Calculated properties

Formula, Space group, Case, Functional, Remark, Result, expt.
Cs2AgBiCl6 double perovskite, -, -, HSE06, -, calculated energy band gap 2.92 eV, "band gap = 2.77 eV (elpasolite (double perovskite), powder, indirect)"
Al6NP4As, P3m1, -, OFR2, -, atomic volume 19.0 Å3/atom, -
ordered Zn0.5Hg0.5Se0.25Te0.75, P3m1, -, LDA, -, atomic volume 29.2 Å3/atom, -
Mn2 Sn1 Te4, Cmmm, -, r2SCAN, not the ground state, net magnetization 0.00 Bohr magnetons per atom, -
Cs2KMoF6, Fm-3m, -, revTPSS, -, net magnetization 0.30 Bohr magnetons per atom, -
Au2 Pd1 Zn2, R-3m, 6 GPa, r2SCAN, without LO-TO splitting, highest-frequency Γ mode without LO–TO splitting 194 cm^-1, -
Br1 In1 O4 Sb2, P4/mmm, -, LDA, doubtful: it includes the strain energy of another functional's geometry, formation energy -1.62 eV per atom, -
Nb5 Sn2 W1, P-4m2, -, PBEsol, -, bulk modulus 190 GPa, -
Al3 Ir2 Pd1, P4/mmm, -, PET-OMat-S (machine-learned potential), -, atomic volume 14.0 Å3/atom, -
Al5 N4 Sb1, R3m, -, PET-MAD-S 1.6 (machine-learned potential), doubtful: the cell is unstable against strain in DFT, C44 0.52 GPa; Voigt-Reuss-Hill Poisson ratio ν_VRH 0.374, -
Ag1 Ca1 Ge2 Pt1, I-4m2, -, PET-OMAD-S (machine-learned potential), without LO-TO splitting, highest-frequency Γ mode without LO–TO splitting 256 cm^-1, -
Ni7Ge, Fm-3m, -, PBEsol+SOC, -, net magnetization 0.31 Bohr magnetons per atom, -
Sr3VPO8, R3m, -, r²SCAN+D3(BJ)-ATM, -, atomic volume 13.3 Å3/atom, -
Al3GaN4, Pm-3m, -, PBEsol, -, calculated energy band gap 1.79 eV, "Al0.75Ga0.25N (alloy, wurtzite, P63mc): band gap = 5.25 eV (film, 300 K, deep-UV photoluminescence)"
CO2, P42/mnm, at 6 GPa, PET-MAD-S 1.6+D3(BJ) (machine-learned potential), -, lowest optical phonon frequency at Γ (imaginary shown as negative) 157.6 cm^-1, -
chalcopyrite MgSiN2, I-42d, -, PET-MAD-S 1.6+D3(BJ) (machine-learned potential), -, atomic volume 10.4 Å3/atom, -